DFT results

compound; space group; system; functional; remark; result; measured
VMo2NbSe8; P-6m2, hexagonal; Cl_Se (site 4 of 4), substituted fraction x = 1/24; r²SCAN; -; largest spin moment on one atom 1.119 μB; -
Rb2CuCl2Br2; Cmce; (001) surface, 3.6 Å film; GGA-PBEsol; -; largest spin moment on one atom 0.456 μB; -
Cs2VCl4Br2; I4/mmm, tetragonal; (1 0 1) facet, 11.9 Å thin film; HSE12s; -; largest spin moment on one atom 1.039 μB; -
Rb3Mn2Br7; I4/mmm, tetragonal; (1 0 0) facet, 7.9 Å thin film; HSE; not the ground state; largest spin moment on one atom 4.670 μB; -
CoPt7; Fm-3m, cubic; Cu_Co, substituted fraction x = 1/4; r²SCAN; -; largest spin moment on one atom 2.382 μB; -
Fe-langasite Sr3Fe3Si2NbO14; -; -; optB86b-vdW+U; not the ground state; largest spin moment on one atom 4.327 μB; ordered moment 3.87 μB (for Fe, 1.8 K, neutron powder diffraction)
KSmF4; Pnma, orthorhombic; -; r2SCAN+SOC; -; "largest spin moment on one atom 4.772 μB; largest orbital moment on one atom, in size 0.608 μB"; -
K8Sc4In4PO15; Cm, monoclinic; -; LDA; -; largest spin moment on one atom 0.365 μB; -
Sn2MnTe4; C2/m; -; HSE12; -; largest spin moment on one atom 4.380 μB; -
CoSnF6; R-3, rhombohedral; (10-10) facet, 4.5 Å thin film; WC; -; largest spin moment on one atom 2.689 μB; -
Rb2AgFeF6; Fm-3m, cubic; -; r²SCAN; not the ground state; largest spin moment on one atom 4.230 μB; -
ordered GaSe0.625S0.375; P3m1, trigonal; Ge_Ga (site 2 of 8), substituted fraction x = 1/24; Hartree-Fock; -; largest spin moment on one atom 0.191 μB; -